Computed values

With PBEsol, we obtain for NaAgF6 (sodium silver fluoride) (R-3m, No. 166) (P = 1.5 GPa) (remark: without LO-TO splitting) a top zone-centre optical mode of 621 cm^-1. With HSE06, we obtain for 3R-AgInO2 (uniaxial ε_[11-20] = -3%, ε_⊥ = 0) (remark: without LO-TO splitting) a top zone-centre optical mode of 637 cm^-1. Experimentally, unstrained AgInO2 (3-layer polytype, R-3m) has a highest zone-centre phonon of 614 cm⁻¹ (powder, Raman). With PBEsol, we obtain for BaTiN2 (barium titanium nitride) (I-42d, No. 122) (remark: without LO-TO splitting) a top zone-centre optical mode of 842 cm^-1. Calculations on 1T-NbSe2 (-0.75% uniaxial deformation along [1-100]) with optPBE-vdW (remark: without LO-TO splitting) yield a top zone-centre optical mode of 296 cm^-1. With PET-OMat-S+D3(BJ) (machine-learned potential), we obtain for monoclinic SiAs (C2/m) (remark: without LO-TO splitting) a top zone-centre optical mode of 508 cm^-1. With PBEsol, we obtain for InGa3AlAs2Sb3 (Cm, No. 8) (P = 1.5 GPa) (remark: without LO-TO splitting) a top zone-centre optical mode of 331 cm^-1. Calculations on the Ba-Cd-Ga compound BaCdGa (P63/mmc, No. 194) (using the BaCdSn cell parameters) with PBEsol (remark: without LO-TO splitting) yield a top zone-centre optical mode of 125 cm^-1. With PBEsol, we obtain for La2Ag2O5 (lanthanum silver oxide) (C2/m, No. 12) (remark: without LO-TO splitting) a top zone-centre optical mode of 566 cm^-1. With HSE03, we obtain for the Sr-Ni compound SrNi (P63/mmc, No. 194) (using the BaNi cell parameters) (remark: without LO-TO splitting) a top zone-centre optical mode of 223 cm^-1. With r²SCAN, we obtain for the Ta-Al compound Ta3Al5 (Cmmm, No. 65) (remark: without LO-TO splitting) a top zone-centre optical mode of 352 cm^-1. Calculations on HgGaAlS3Se (P1, No. 1) with r²SCAN (remark: without LO-TO splitting) yield a top zone-centre optical mode of 441 cm^-1. With r²SCAN, we obtain for B4N2PAs (R3m) (+1.6% uniaxial strain along [11-20]) (remark: without LO-TO splitting) a top zone-centre optical mode of 1091 cm^-1. With PET-OMat-S (machine-learned potential), we obtain for PdNiSn4 (P4/mmm) (at 6 GPa) (remark: without LO-TO splitting) a top zone-centre optical mode of 185 cm^-1. With r²SCAN+rVV10, we obtain for MoOBr2I2 (C2/m, No. 12) (remark: without LO-TO splitting) a top zone-centre optical mode of 431 cm^-1. With r²SCAN+D3(BJ), we obtain for HfSn2S5Se (Cm, No. 8) (uniaxial ε_[001] = -4.5%, ε_⊥ = 0) (remark: without LO-TO splitting) a top zone-centre optical mode of 342 cm^-1. With HSE06, we obtain for CdPbC4N4S4 (C2) (remark: without LO-TO splitting) a top zone-centre optical mode of 2109 cm^-1. Calculations on the Ta-Pd compound Ta3Pd2 (I4/mmm, No. 139) ((001) in-plane biaxial strain of -1%) with PBEsol (remark: without LO-TO splitting) yield a top zone-centre optical mode of 191 cm^-1. With r²SCAN, we obtain for CdZnSSe (P-6m2, No. 187) (remark: without LO-TO splitting) a top zone-centre optical mode of 263 cm^-1. With N12, we obtain for ordered Sn0.6Si0.3Ge0.1 (R3m, No. 160) (remark: without LO-TO splitting) a top zone-centre optical mode of 357 cm^-1. With LDA, we obtain for the Cr-Mn-Ru compound CrMn2Ru (Fm-3m, No. 225) (remark: doubtful; without LO-TO splitting) a top zone-centre optical mode of 238 cm^-1. Calculations on WSe3 (tungsten selenide) (Im-3, No. 204) ((001) in-plane biaxial strain of -1%) with MACE-MPA-0 (machine-learned potential) (remark: without LO-TO splitting) yield a top zone-centre optical mode of 236 cm^-1. With r²SCAN, we obtain for antiperovskite Sr3PbO ((110) in-plane biaxial strain of +1%) (remark: without LO-TO splitting) a top zone-centre optical mode of 241 cm^-1. With r²SCAN+D3(BJ), we obtain for RbKLi2Se2 (P4mm) (+1.5% biaxial strain in the (110) plane) (remark: without LO-TO splitting) a top zone-centre optical mode of 368 cm^-1. Calculations on 4H-Ag (P63/mmc) (-1.2% uniaxial strain along [11-20]) with HISS (remark: without LO-TO splitting) yield a top zone-centre optical mode of 152 cm^-1.